| Formula | Space group | System | measured | Functional | Remark | Calculated band gap [eV] |
|---|---|---|---|---|---|---|
| Pb₂SnS₃(010) slab | P2₁/m | 6.3 Å slab | - | TPSS | - | 0.64 |
| ordered Ge₀.₅Si₀.₅O₂(001) slab | P2₁ | 7.0 Å slab | - | DFT (PBE) | - | 3.02 |
| In6PN5 | P31m | (10-10) surface, 10.9 Å film | - | hybrid DFT (HSE06) | doubtful: the step to a band edge, which was taken from another method's bands, may not hold here | 1.11 |
| tetragonal MoGe₂(101) slab | - | 9.3 Å slab | bulk MoGe2 (phase not stated): band gap 0 eV (metallic, no gap) | DFT (PBE) | - | 0.00 |
| Sc2InCu3O6 | C2/m | - | - | hybrid DFT (HSE06) | - | 3.18 |
| Zr₂AuSe₄ | Fd3̄m | - | - | DFT (PBEsol) | - | 0.00 |
| Na₂BaMgPNO₈ | P3 | - | - | PBEsol+D3 | - | 4.29 |
| Ba₃Al₂Si₂(010) slab | Immm | 7.7 Å slab | - | vdW-DF-cx | - | 0.00 |
| ordered W₀.₅Mo₀.₅Si₂ | - | film, in (100) orientation,, t_film ≈ 8 Å, surface ∥ parent {001}_tet | - | AM05 | - | 0.00 |
| YTi₂Ga₄ | I4/mmm | - | - | optB88-vdW | - | 0.00 |
| BiSbSe3 | R3m | sheet, 2 layers | - | PBE+D3 | - | 0.37 |
| HInO₂(100) slab | Pmn2₁ | 9.9 Å slab | HInO2 (Pmn21): optical gap 3.7 eV (at an unstated temperature, by diffuse reflectance, on a powder) | HSE06@PBE | - | 3.36 |
| wurtzite CdS | P6₃mc | - | band gap 2.58 eV (at 1.3 K) | DFT (r2SCAN) | - | 1.65 |
| Cd2Zn3S5 | R3m | (11-20) surface, 7.9 Å film | - | rev-vdW-DF2 | - | 1.95 |
| stishovite (SiO₂) | P4₂/mnm | (001) surface plane, 8.0 Å slab | bulk SiO2 (P42/mnm): optical gap 8.75 eV (single crystal, 290 K, optical absorption threshold) | HSE06@PBE | - | 4.56 |
| Cd₂HgS₂Se(112̄0) slab | P3m1 | 4.3 Å slab | - | HSE06@PBE | - | 2.52 |